First-principles data

an independent-particle absorption spectrum (r2SCAN, shifted to HSE06's gap) gives Na2S [Pnma] a Abbe number of 13.8, a photon energy at which absorption reaches 1 per μm of 3.22 eV, a long-wave birefringence by independent particles of 0.009, a spread of the onset of absorption between polarisations of 0.23 eV, a long-wave refractive index by independent particles of 1.90 and an electronic permittivity by independent particles of 3.63.

r2SCAN+rVV10 with independent particles and HSE06's gap gives trigonal AlGaN2 [P3m1] a Abbe number of 35.1, a spread of the onset of absorption between polarisations of 0.12 eV, an electronic permittivity by independent particles of 4.43, a limiting solar efficiency of a film 500 nm thick of 0.0 % and an absorption coefficient at 589 nm of 0.00 per μm. Measurements on Al0.5Ga0.5N (alloy, P63mc) find an electronic permittivity of 4.4 (film, in the basal plane, infrared ellipsometry).

r2SCAN with independent particles and HSE06's gap predicts that Ca3In2O6 [Pmc21] has a Abbe number of 33.6, a spread of the onset of absorption between polarisations of 0.20 eV and an electronic permittivity by independent particles of 3.65.

r2SCAN with independent particles and HSE06's gap gives Y3GaO6 [Cmc21] a Abbe number of 46.7, a spread of the onset of absorption between polarisations of 0.20 eV, an electronic permittivity by independent particles of 3.64, a limiting solar efficiency of a film 500 nm thick of 0.0 % and an absorption coefficient at 589 nm of 0.00 per μm.

r2SCAN with independent particles and HSE06's gap predicts that orthorhombic PbSrGeO4 [P2_12_12_1] has a Abbe number of 26.9, a spread of the onset of absorption between polarisations of 0.00 eV, an electronic permittivity by independent particles of 3.84, a limiting solar efficiency of a film 500 nm thick of 0.0 % and an absorption coefficient at 589 nm of 0.00 per μm.

r2SCAN+rVV10 with independent particles and HSE06's gap gives K2AgRhCl6 [P-3m1] a Abbe number of 18.8, a spread of the onset of absorption between polarisations of 0.27 eV, an electronic permittivity by independent particles of 3.39, a limiting solar efficiency of a film 500 nm thick of 3.3 % and an absorption coefficient at 589 nm of 0.00 per μm.

r2SCAN with independent particles and HSE06's gap gives monoclinic ZnN6 [C2] a Abbe number of 24.9, a spread of the onset of absorption between polarisations of 0.07 eV, an electronic permittivity by independent particles of 3.44, a limiting solar efficiency of a film 500 nm thick of 0.0 % and an absorption coefficient at 589 nm of 0.00 per μm.

r2SCAN with independent particles and HSE06's gap gives Be5Te3Se2 [C2] a Abbe number of 17.6, a spread of the onset of absorption between polarisations of 0.28 eV, an electronic permittivity by independent particles of 6.40, a limiting solar efficiency of a film 500 nm thick of 0.2 % and an absorption coefficient at 589 nm of 0.00 per μm.

r2SCAN with independent particles and HSE06's gap gives thortveitite-type In2Si2O7 a Abbe number of 54.0, a spread of the onset of absorption between polarisations of 0.75 eV, an electronic permittivity by independent particles of 3.02, a limiting solar efficiency of a film 500 nm thick of 0.0 % and an absorption coefficient at 589 nm of 0.00 per μm.

r2SCAN with independent particles and G0W0's gap predicts that tetragonal Cd4MgS5 [I-4] has a Abbe number of 13.8, a spread of the onset of absorption between polarisations of 0.01 eV, an electronic permittivity by independent particles of 4.74 and an absorption coefficient at 589 nm of 0.00 per μm.

r2SCAN+U with independent particles and r2SCAN+U's gap gives triclinic Mo4Gd2O15 [P-1] a Abbe number of 14.0, a spread of the onset of absorption between polarisations of 0.38 eV, an electronic permittivity by independent particles of 4.62, an absorption coefficient at 589 nm of 0.00 per μm and a limiting solar efficiency of a film 30 nm thick of 0.7 %.

r2SCAN+rVV10 with independent particles and HSE06's gap predicts that tetragonal AlZn2CuS4 [I-4] has a Abbe number of 18.5, a spread of the onset of absorption between polarisations of 0.16 eV, an electronic permittivity by independent particles of 5.41, a limiting solar efficiency of a film 500 nm thick of 2.8 % and an absorption coefficient at 589 nm of 0.00 per μm.